DFT results

When SnPt2S4Se2 in P3m1 is calculated with rev-vdW-DF2, the calculated bandgap energy is 0.23 eV.
We ran HISS on WPdNi2Ge2 in P4mm and found that its calculated bandgap energy is 0.00 eV.
When cubic O$_6$Pb$_2$SnTi in Fm$\bar{3}$m (+2.25% (001) biaxial strain) is calculated with HSE, the calculated bandgap energy is 3.37 eV.
We ran HSE on rhombohedral BeHg$_3$S$_4$ in R3m and found that its calculated bandgap energy is 0.97 eV.
We ran M06-HF on rhombohedral ClGaS in R3m and found that its calculated bandgap energy is 9.75 eV.
We ran GGA-PBEsol on trigonal In$_3$Ni$_4$Sn$_3$ in P3m1 and found that its calculated bandgap energy is 0.00 eV.
When monoclinic ordered In$_{0.5}$Ga$_{0.5}$B$_2$As$_3$ in Cm (-3% axial strain along [001] at fixed cross-section) is calculated with r²SCAN, the calculated bandgap energy is 0.37 eV.
When CoFe7 in Fm-3m is calculated with GGA-PBEsol (remark: doubtful), the calculated bandgap energy is 0.00 eV.
When orthorhombic Ca$_4$Cu$_5$In$_2$Zn in Amm2 is calculated with HISS, the calculated bandgap energy is 0.00 eV.
As measured, unstrained Si (4-layer polytype, P63/mmc) has a band gap of 1.2 eV (optical transmission). We ran HSE on hexagonal diamond Si (+1.5% [0001]/[1$\bar{1}$00] shear strain) and found that its calculated bandgap energy is 0.94 eV.
When cubic Fe$_2$Np in Fd$\bar{3}$m is calculated with MS-B86bl (remark: doubtful), the calculated bandgap energy is 0.00 eV.
When BaPdCl6 in R-3m is calculated with HSE06+D3, the calculated bandgap energy is 1.94 eV.
When awaruite (FeNi$_3$) (+4.5% (111) biaxial strain) is calculated with HSE, the calculated bandgap energy is 0.00 eV.
We ran TASK on P4SeO7 in P-1 (at 4 GPa) and found that its calculated bandgap energy is 3.86 eV.
When rhombohedral As$_7$B$_3$Ga$_4$ in R3 is calculated with DFT-LDA, the calculated bandgap energy is 1.09 eV.
We ran optB88-vdW on HfMo2N2 in Immm and found that its calculated bandgap energy is 0.00 eV.